First-principles data

crystal; space group; system; observed; theory; remark; result
Ta3Nb4C2N5; R3m, #160; under 12 GPa pressure; -; r2SCAN; -; density of states within about 0.4 eV of the Fermi energy 0.356 states/eV per atom
RuNi2Pt2Pd; I4mm, #107; -; -; PBEsol; -; "density of states within about 0.4 eV of the Fermi energy 1.433 states/eV per atom; DOS spin polarization near E_F -18.23 %; largest local spin magnetic moment μ_spin 0.559 μ_B; configurational energy (I-4m2 ordering taken as zero) 11.51 meV/atom"
Pb2S3; P2_1/c, #14; under 1 GPa pressure; -; PBEsol; -; density of states within about 0.4 eV of the Fermi energy 0.296 states/eV per atom
HfTa3Nb3C7; R3m; at 2.5 GPa; -; r2SCAN; -; density of states within about 0.4 eV of the Fermi energy 0.297 states/eV per atom
η-Mn3N2; I4/mmm; spins alternating (100) planes; Mn3N2 (I4/mmm): ordered moment = 3.4 μB (for Mn, 11 K, neutron powder diffraction); r2SCAN; -; "density of states within about 0.4 eV of the Fermi energy 0.302 states/eV per atom; largest local spin magnetic moment μ_spin 3.724 μ_B; energy relative to the FM-initialized state -266.7 meV per Mn atom"
Pd7Ge2Si2; P3m1, #156; -; -; vdW-DF-cx; -; density of states within about 0.4 eV of the Fermi energy 0.319 states/eV per atom
Y2HfTiZn12; P-6m2, #187; -; -; PBEsol; -; density of states within about 0.4 eV of the Fermi energy 0.461 states/eV per atom
Pd3Mg7; Im-3m; -; -; mBEEF; doubtful; density of states within about 0.4 eV of the Fermi energy 0.350 states/eV per atom
NbTe2; P-6m2, #187; -; -; HSE06+D3(BJ); -; density of states within about 0.4 eV of the Fermi energy 0.594 states/eV per atom
Fe8InGaAl6; Fmmm; spins ferromagnetic; -; r2SCAN; -; "density of states within about 0.4 eV of the Fermi energy 0.938 states/eV per atom; DOS spin polarization near E_F -59.14 %; largest local spin magnetic moment μ_spin 2.175 μ_B"
Ta6PdSn; P3, #143; -; -; HSE06; doubtful: the average over energy may be far from the value at the Fermi level itself, and can even change the other way; density of states within about 0.4 eV of the Fermi energy 0.755 states/eV per atom
Hf4Ag3Au5; I4mm, #107; -; -; r2SCAN; -; density of states within about 0.4 eV of the Fermi energy 0.362 states/eV per atom
Zr5Sn4; P63/mcm; -; -; optB88-vdW; -; density of states within about 0.4 eV of the Fermi energy 0.585 states/eV per atom
AgAlSe2; Amm2, #38; -; -; PBEsol; doubtful: it relaxed to a cell whose proportions differ from the given one's by over 8%; "density of states within about 0.4 eV of the Fermi energy 0.180 states/eV per atom; configurational energy (I-42d ordering taken as zero) 131.5 meV/atom"
Ni7AuAl4; Pm; -; -; PBEsol; -; density of states within about 0.4 eV of the Fermi energy 0.549 states/eV per atom
Fe6Mn5Ni; Immm, #71; at the lattice parameters of Fe6Pt5Ni; -; r2SCAN; doubtful: the run may have ended in a false, metastable or unconverged electronic or spin state; "density of states within about 0.4 eV of the Fermi energy 0.729 states/eV per atom; DOS spin polarization near E_F -57.65 %; largest local spin magnetic moment μ_spin 3.741 μ_B"